orthorhombic TaW3Cu2 (No. 65) / optB88-vdW / V/N 15.2 Å³ per atom
rhombohedral Au9In3Bi2Sb (No. 146), under an applied pressure of 2 GPa / r2SCAN / V/N 22.4 Å³ per atom
trigonal Mg2Sc2S3Te2 (No. 164) / rev-vdW-DF2 / V/N 25.8 Å³ per atom
hexagonal TiPtGa (No. 194) / r2SCAN / V/N 15.2 Å³ per atom
tetragonal Mg2SnS4 (No. 121) / HSE06 / V/N 25.5 Å³ per atom
cubic MnCo7 (No. 225) / SevenNet-l3i5 (machine-learned potential) / V/N 10.4 Å³ per atom
rhombohedral Zr2Ti2Ru3N7 (No. 160), biaxially strained by -1.5% in the (0001) plane / r2SCAN / V/N 10.2 Å³ per atom
trigonal MgPbSnTe3 (No. 156) / PBEsol / V/N 30.2 Å³ per atom
rhombohedral Cs3K2AgSb2 (No. 166), biaxially strained by -1.2% in the (10-10) plane / HSE06 / V/N 41.9 Å³ per atom
monoclinic Ba2Ge2AsP3 (No. 5), under uniaxial strain of +1.6% in the [001] direction / HSE06 / V/N 26.6 Å³ per atom
triclinic C16H8N2 (No. 2) / rVV10 (remark: doubtful: the cell isn't fully relaxed) / V/N 10.1 Å³ per atom; vs lab value: volume = 10.40 Å³/atom (293 K, diffraction)
tetragonal Mn2AlZn (No. 123) / SevenNet-0 (machine-learned potential) / V/N 13.5 Å³ per atom
hexagonal SrAg2 (No. 191) / HSE06 / V/N 27.5 Å³ per atom; vs lab value: SrAg2 (Imma): volume = 25.57 Å³/atom (diffraction)
LiO (Cmce) / PBEsol / V/N 8.6 Å³ per atom; vs lab value: LiO (P63/mmc): volume = 8.47 Å³/atom (diffraction)
tetragonal TiPt5P (No. 123), biaxially strained by +2% in the (001) plane / PET-OMat-S (machine-learned potential) / V/N 15.8 Å³ per atom
monoclinic TaNb2BiO10 (No. 8), under an applied pressure of 8 GPa / PET-OMat-S+D3(BJ) (machine-learned potential) / V/N 12.9 Å³ per atom
cubic MnCo2Pb (No. 225) / PBEsol / V/N 13.5 Å³ per atom
tetragonal WNi4Al3 (No. 139), under uniaxial strain of -1% in the [001] direction / EAM (force field) / V/N 13.7 Å³ per atom
Sb (P63/mmc) / MACE-MPA-0 (machine-learned potential) / V/N 27.2 Å³ per atom; vs lab value: volume = 25.11 Å³/atom (diffraction)
Hf2Cr3Si (P63/mmc) / PBEsol / V/N 14.3 Å³ per atom
cubic Ba2PbTiO6 (No. 225), biaxially strained by +2% in the (001) plane / PBEsol / V/N 14.4 Å³ per atom
wurtzite InAs (P63mc) / PET-MAD-S 1.6 (machine-learned potential) / V/N 28.4 Å³ per atom; vs lab value: InAs (F-43m): volume = 27.79 Å³/atom (diffraction)
alpha-nitrogen (N), under an applied pressure of 1.5 GPa / rev-vdW-DF2 (remark: doubtful: the pseudopotential, basis or grid may have caused an error) / V/N 17.0 Å³ per atom
orthorhombic Ni4V2Ge5 (No. 72), under uniaxial strain of +2% in the [100] direction / r2SCAN / V/N 13.7 Å³ per atom